Simulation summary

As measured, unstrained WO3 (P21/c) has a smallest direct gap of 3.5 eV (direct optical gap, photoelectrochemical). When WO₃ (space group Pm-3m) ((001) biaxial strain, ε = +1%) is calculated with GGA-PBEsol, the theoretical smallest direct gap is 1.524 eV. When cubic ScB₁₂ is calculated with rSCAN, the formation energy is -0.23 eV/atom. When ordered ZnS₀.₅Se₀.₅ (space group P3m1) is calculated with HSE06@PBE, the theoretical band gap is 2.63 eV. We ran GGA-PBEsol on B2 CoFe (space group Pm-3m) (at 1.5 GPa) (remark: without LO-TO splitting) and found that its highest zone-center phonon is 260 cm-1. When ordered Hf₀.₅Zr₀.₅O₂ (space group I4₁/a) is calculated with TPSS (remark: doubtful: it includes the strain energy of another functional's geometry), the formation energy is -3.53 eV/atom. We ran GFN1-xTB (tight binding) on PbSi5N8 (space group Pm) and found that its shear modulus (Hill average) is 62.60 GPa, its Young's modulus (Hill average) is 164.2 GPa, its Poisson's ratio (Hill average) is 0.311, its longitudinal speed of sound in a polycrystal is 7.191 km/s and its transverse speed of sound in a polycrystal is 3.765 km/s. When β-Ge₃N₄ (space group P6₃/m) is calculated with GGA-PBE, the volume is 12.9 Å³/atom. When CaZn₃Te₄ (space group Amm2) is calculated with GGA-PBE (remark: doubtful), the hole mass (harmonic mean over directions) is 0.674 m_e. We ran GGA-PBE on ordered Ba₂Hg₀.₅Cd₀.₅Sn (space group R-3m) and found that its lattice constant a is 6.003 Å, its lattice constant c is 29.41 Å, its density is 5.970 g/cm³ and its mean distance to the nearest neighbour is 3.665 Å. Experiment gives BaCu2Se2 (Pnma) a band gap of 1.63 eV (diffuse reflectance). We ran HSE06 hybrid DFT on BaCu₂Se₂ (space group I4/mmm) and found that its theoretical smallest direct gap is 1.114 eV. We ran DFT-LDA on CsCl-type SiCo (space group Pm-3m) and found that its density of states within about 0.2 eV of the Fermi level is 0.975 states/eV per atom, its mean Fermi velocity is 2.722 10⁵ m/s, its spin polarisation near the Fermi level is -23.07 % and its largest spin moment on one atom is 0.151 μB. When ZnHfF6 (space group Fm-3m) (-3.6% biaxial strain in the (110) plane) is calculated with HSE06 hybrid DFT, the theoretical band gap is 8.46 eV. When ordered Ge₀.₅Si₀.₅O₂ (space group I-4) is calculated with HSE06@PBE, the theoretical band gap is 6.52 eV. We ran GGA-PBEsol on Ba₂ZrSnO₆ (space group P4/mmm) (under uniaxial strain of +1.5% in the [001] direction) and found that its volume is 14.5 Å³/atom. Measurements on unstrained PbSe (NaCl type, Fm-3m) find a zone-centre TO phonon of 44 cm⁻¹ (77 K). We ran GGA-PBEsol on rock-salt PbSe (space group Fm-3m) (-1% biaxial strain in the (111) plane) (remark: without LO-TO splitting) and found that its highest zone-center phonon is 60 cm-1. When Mn3InC (space group Pm-3m) (spins ferromagnetic) is calculated with r2SCAN meta-GGA (remark: doubtful: it includes the strain energy of another functional's geometry), the formation energy is 0.00 eV/atom.